Calculated properties

Q: What does PBE0 give for orthorhombic C1 Mg1 N2 in Pnma?
A: The calculated largest Eg near the Fermi energy is 6.557 eV and the calculated occupied-unoccupied gap is 6.557 eV.

Task: estimate the HSE result for the Cd_Bi defect in a sheet of Bi2 S3 Sb2 Te3 (sublattice concentration 1/4).
Answer: calculated largest Eg near the Fermi energy 1.057 eV, calculated occupied-unoccupied gap 0.000 eV and highest spin moment of any atom 0.170 μ_B

Task: estimate the HSE result for the neutral V_Te defect (site 1 of 3) in monoclinic Cd8 Se3 Te5 in Cm (32-site supercell).
Answer: calculated largest Eg near the Fermi energy 1.749 eV and calculated occupied-unoccupied gap 1.749 eV

Task: estimate the DSH result for the Hg_Zn defect in tetragonal C1 N2 Zn1 in I-42d (sublattice concentration 1/12).
Answer: calculated largest Eg near the Fermi energy 5.515 eV and calculated occupied-unoccupied gap 5.515 eV
When undoped C1 N2 Zn1 (I-42d) is measured, the band gap is 4.32 eV (indirect gap).